Compound  Symmetry  System  Theory  Remark  Top optical phonon [cm-1]  experiment
ordered Ge0.3Si0.7  Imm2  -  r²SCAN  without LO-TO splitting  502  Ge0.3Si0.7 (alloy, Fd-3m): highest zone-centre phonon 499 cm⁻¹ (film, Raman)
antiperovskite Co3InN  -  -  GGA-PBEsol  without LO-TO splitting  526  -
WMoRuNi  Pmmm  -  GGA-PBEsol  without LO-TO splitting  239  -
Mg2BN2Cl  C2/c  lattice fixed to that of Mg2BN2Br  HSE  without LO-TO splitting  1735  -
Cu2SiO3  Cmc21  -0.8% (100) biaxial strain  HSE06+D3(BJ)  without LO-TO splitting  1170  -
LiBeP  R-3m  -  GGA-PBEsol  without LO-TO splitting  539  -
Na2CaSnSTe3  Cm  -  PET-OMat-S (machine-learned potential)  without LO-TO splitting  295  -
CoPdNi4  Cmmm  +2.25% biaxial strain in the (001) plane  PET-OMat-S (machine-learned potential)  without LO-TO splitting  255  -
CoIr3Sb4Te4  R3  -1.2% (0001) biaxial strain  r²SCAN  without LO-TO splitting  241  -
ordered Hf0.5Ti1.5Al  P-3m1  -  MACE-MPA-0 (machine-learned potential)  without LO-TO splitting  342  -
YP5  P21/m  uniaxial strain ε = -0.8% along [010]  r²SCAN  without LO-TO splitting  509  -
hexagonal Gd2O2S  -  -  r²SCAN  without LO-TO splitting  444  -
Sr2TeI2  P-3m1  -  vdW-DF-cx  without LO-TO splitting  157  -
Sc2Zr2FeRuCo2  I4mm  +1.2% (001) biaxial strain  r²SCAN  without LO-TO splitting  308  -
Hf2Al  P-62m  -  PET-MAD-S 1.6 (machine-learned potential)  without LO-TO splitting  336  -
LiVTe2  P63/mmc  -1% biaxial strain in the (0001) plane  BEEF-vdW  doubtful: the result may have an error that comes from the set-up or the analysis; without LO-TO splitting  293  -
FrGaS2  C2/c  -  r²SCAN  without LO-TO splitting  389  -
K2InBiIBr5  P1  -  r²SCAN  without LO-TO splitting  145  -
SbSO  I4/mmm  [110] axis strained by +2%, remaining dimensions unchanged  r²SCAN  without LO-TO splitting  517  -
Sn3Si5GeC3  Cm  -  r²SCAN  without LO-TO splitting  717  -
Ba3Ti2SnO9  P-3m1  -  r²SCAN  without LO-TO splitting  746  -
Cs2ScAlTe4  C2  +3% (001) biaxial strain  r²SCAN  without LO-TO splitting  340  -
ZrSiO4  P63mc  -  rigid-ion Morse (force field)  without LO-TO splitting  1074  ZrSiO4 (zircon, tetragonal, I41/amd): highest zone-centre phonon 1008 cm⁻¹ (Raman spectroscopy)
RuCoAl  Cmcm  +1.6% biaxial strain in the (001) plane, other dimensions held  PET-OMat-S (machine-learned potential)  without LO-TO splitting  386  -
GeSi2  P-3m1  at a pressure of 1 GPa  GGA-PBEsol  without LO-TO splitting  494  -
Ba2SeH2  I4/mmm  -  PET-OMat-S+D3(BJ) (machine-learned potential)  without LO-TO splitting  845  -
InN  F-43m  at 2.5 GPa  GGA-PBEsol  without LO-TO splitting  464  InN (F-43m): highest zone-centre phonon 457 cm⁻¹ (film, Raman scattering)
Ni2CuSn  I4/mmm  +1% (001) biaxial strain  r²SCAN  without LO-TO splitting  243  -
Bi4As2Se3  P-3m1  -  PET-MAD-S 1.6+D3(BJ) (machine-learned potential)  without LO-TO splitting  176  -
Ca2RuZnO6  I4/m  -  r²SCAN  without LO-TO splitting  751  -
In2S  C2/m  -  PET-OMat-S (machine-learned potential)  without LO-TO splitting  197  -
Sr2Au3Pb  R-3m  -  r²SCAN  without LO-TO splitting  137  -